Task: estimate the HSE06 result for ZrOS (zirconium oxysulfide) [#62].
Answer: calculated electronic band gap 2.7 eV

Q: What does HSE06 give for Y2MoO5 [P4/m]?
A: The calculated electronic band gap is 1.4 eV.

Q: What does HSE06 give for MgScHfTiO$_{6}$ [#146]?
A: The calculated electronic band gap is 2.6 eV.

Q: What does r²SCAN+rVV10 give for Sn(OH)Br [P212121]?
A: The calculated electronic band gap is 2.9 eV.

Q: What does HSE06 give for Y$_{3}$Au$_{2}$Ga$_{9}$ [#71]?
A: The calculated electronic band gap is 0.0 eV.

Task: estimate the PBEsol result for NiPd3Au7 [Cm].
Answer: calculated electronic band gap 0.0 eV

Experiment gives LiInTe2 (I-42d) a band gap of 1.46 eV (chalcopyrite).
Q: What does r²SCAN+rVV10 give for chalcopyrite lithium indium telluride?
A: The calculated electronic band gap is 1.9 eV.

As measured, Zr0.5Ti0.5O2 (alloy, Pbcn) has a band gap of 3.65 eV (diffuse reflectance at room temperature).
Q: What does HSE06 give for ordered Zr$_{0.5}$Ti$_{0.5}$O$_{2}$ [#65]?
A: The calculated electronic band gap is 3.7 eV.

Task: estimate the HSE06 with spin-orbit coupling result for CuInSnGeAs$_{4}$ [#82].
Answer: calculated electronic band gap 0.1 eV

Measurements on MgSnN2 (alloy, Fm-3m) find a band gap of 2.3 eV.
Q: What does HSE06 give for orthorhombic magnesium tin nitride?
A: The calculated electronic band gap is 2.3 eV.

Q: What does DD-r²SCANH with spin-orbit coupling give for RbTlBr$_{4}$ [#88]?
A: The calculated electronic band gap is 4.0 eV.

Q: What does HSE06 give for Fr$_{2}$SbH [#107]?
A: The calculated electronic band gap is 1.2 eV.

When CsGeI3 (phase not stated) is measured, the band gap is 1.6 eV (298 K, direct, p-type, approximate).
Task: estimate the r2SCAN result for cubic perovskite cesium germanium iodide.
Answer: calculated electronic band gap 0.6 eV

Q: What does r2SCAN give for PtTiTe$_{4}$ [#10]?
A: The calculated electronic band gap is 0.0 eV.

Q: What does r²SCAN+U give for La2NiO5 [P21/c]?
A: The calculated electronic band gap is 0.0 eV.

Q: What does HSE06 give for Cu1 Fe2 S2 Se2 Tl1 [P2]?
A: The calculated electronic band gap is 2.0 eV.